Calculated properties

CSe₂ (Pbcn) by r²SCAN+D3(BJ) => cell volume per atom 30 Å3/atom
Ta3Ir4Co (P4/mmm), on the lattice of Ta3Ir4Al by SOGGA => net magnetic moment μ 0.3 μB per atom
Ga5AlN3As3 (P3m1), -2.4% biaxial strain in the (0001) plane by DFT-PBEsol => D(E) averaged from about 0.4 eV below to about 0.4 eV above EF 0.173 states/eV per atom, E_strain 11.53 meV atom⁻¹, mean in-plane normal stress in the tension-positive convention -4.745 GPa
TiS₂ (titanium sulfide) (P4₂/nmc) by DFT (LDA) => K0 28 GPa [measured: TiS2 (P-3m1): bulk modulus = 45.9 GPa (by x-ray diffraction under pressure)]